Task: estimate the PBEsol+D3(BJ) result for cubic Sn2Ag in Fm-3m, no. 225 (biaxial ε_∥ = +1.6%, (111) plane) (remark: without LO-TO splitting).
Answer: ω_max(Γ) 139 cm⁻¹

Task: estimate the GGA-PBEsol result for trigonal VTaN in P31m, no. 157 (remark: without LO-TO splitting).
Answer: ω_max(Γ) 636 cm⁻¹

Task: estimate the GFN1-xTB (tight binding) result for tetragonal HfNb8 in I4/mmm, no. 139 (remark: without LO-TO splitting).
Answer: ω_max(Γ) 197 cm⁻¹

Experiment gives unstrained CaO (Fm-3m) a highest zone-centre phonon of 311 cm⁻¹.
Q: What does PET-OMat-S+D3(BJ) (machine-learned potential) give for rock-salt calcium oxide (ε_[110] = +3%, uniaxial) (remark: without LO-TO splitting)?
A: The ω_max(Γ) is 296 cm⁻¹.

Q: What does HSE give for orthorhombic Al3InSb2As2 in Amm2, no. 38 (remark: without LO-TO splitting)?
A: The ω_max(Γ) is 347 cm⁻¹.

Q: What does MACE-MPA-0 (machine-learned potential) give for monoclinic SrCsSb2As2 in Pm, no. 6 (remark: without LO-TO splitting)?
A: The ω_max(Γ) is 180 cm⁻¹.

Q: What does r²SCAN give for rhombohedral SnGe3 in R-3m, no. 166 (ε_[11-20] = +2%, uniaxial) (remark: without LO-TO splitting)?
A: The ω_max(Γ) is 277 cm⁻¹.

Task: estimate the r²SCAN result for rhombohedral InSc3Cd2O8 in R-3m, no. 166 (biaxial ε_∥ = -2.4%, (0001) plane) (remark: without LO-TO splitting).
Answer: ω_max(Γ) 651 cm⁻¹

Task: estimate the GGA-PBEsol result for tetragonal Zn2Mg2SeTe3 in P-4m2, no. 115 (+1.5% shear deformation between [100] and [001]) (remark: without LO-TO splitting).
Answer: ω_max(Γ) 308 cm⁻¹

Task: estimate the GGA-PBEsol result for orthorhombic BiSnHgAs in I212121, no. 24 (remark: without LO-TO splitting).
Answer: ω_max(Γ) 193 cm⁻¹

Q: What does GGA-PBEsol give for rhombohedral CoNiO2 in R-3m, no. 166 (remark: without LO-TO splitting)?
A: The ω_max(Γ) is 724 cm⁻¹.

Q: What does BEEF-vdW give for AgCuTlInTe4 in I-4 (remark: without LO-TO splitting)?
A: The ω_max(Γ) is 157 cm⁻¹.

Task: estimate the GGA-PBEsol result for monoclinic Ru2Ni2Sr2Si3Ge in C2, no. 5 (biaxial ε_∥ = -0.75%, (001) plane) (remark: without LO-TO splitting).
Answer: ω_max(Γ) 413 cm⁻¹

Task: estimate the GGA-PBEsol result for tetragonal GaZn2Ir4Mg in P4/mmm, no. 123 (remark: without LO-TO splitting).
Answer: ω_max(Γ) 349 cm⁻¹

Task: estimate the r²SCAN result for ScGe2 in Cmcm (+2.4% uniaxial strain along [001]) (remark: without LO-TO splitting).
Answer: ω_max(Γ) 263 cm⁻¹

Task: estimate the MACE-MPA-0 (machine-learned potential) result for tetragonal Co2SrGe2 in I4/mmm, no. 139 (remark: without LO-TO splitting).
Answer: ω_max(Γ) 258 cm⁻¹

Task: estimate the r²SCAN result for rhombohedral Ge7Si3 in R3m, no. 160 (biaxial ε_∥ = +1.6%, (11-20) plane) (remark: without LO-TO splitting).
Answer: ω_max(Γ) 455 cm⁻¹

Q: What does LDA give for tetragonal LaMgNO in P4/mmm, no. 123 (remark: without LO-TO splitting)?
A: The ω_max(Γ) is 501 cm⁻¹.

Q: What does PET-OMAD-S (machine-learned potential) give for trigonal GaSb2BAs4 in P3m1, no. 156 (in the unit cell of GaAl2BAs4) (remark: without LO-TO splitting)?
A: The ω_max(Γ) is 605 cm⁻¹.

Q: What does HSE give for tetragonal Ag2MgSiSe4 in I-42m, no. 121 (ε_[001] = +3%, uniaxial) (remark: without LO-TO splitting)?
A: The ω_max(Γ) is 425 cm⁻¹.

Task: estimate the MACE-MPA-0 (machine-learned potential) result for BaLaAgO4 in I4mm (remark: without LO-TO splitting).
Answer: ω_max(Γ) 590 cm⁻¹

Task: estimate the SevenNet-l3i5+D3(BJ) (machine-learned potential) result for monoclinic SO3 (sulfur trioxide) in P21/c, no. 14 (biaxial ε_∥ = +1.5%, (001) plane) (remark: without LO-TO splitting).
Answer: ω_max(Γ) 1430 cm⁻¹

Task: estimate the GGA-PBEsol result for rhombohedral Sn2Pb3Se2Te3 in R3m, no. 160 (remark: without LO-TO splitting).
Answer: ω_max(Γ) 140 cm⁻¹

Q: What does PET-OMAD-S (machine-learned potential) give for trigonal HgZnSeTe in P3m1, no. 156 (biaxial ε_∥ = +3%, (001) plane) (remark: without LO-TO splitting)?
A: The ω_max(Γ) is 209 cm⁻¹.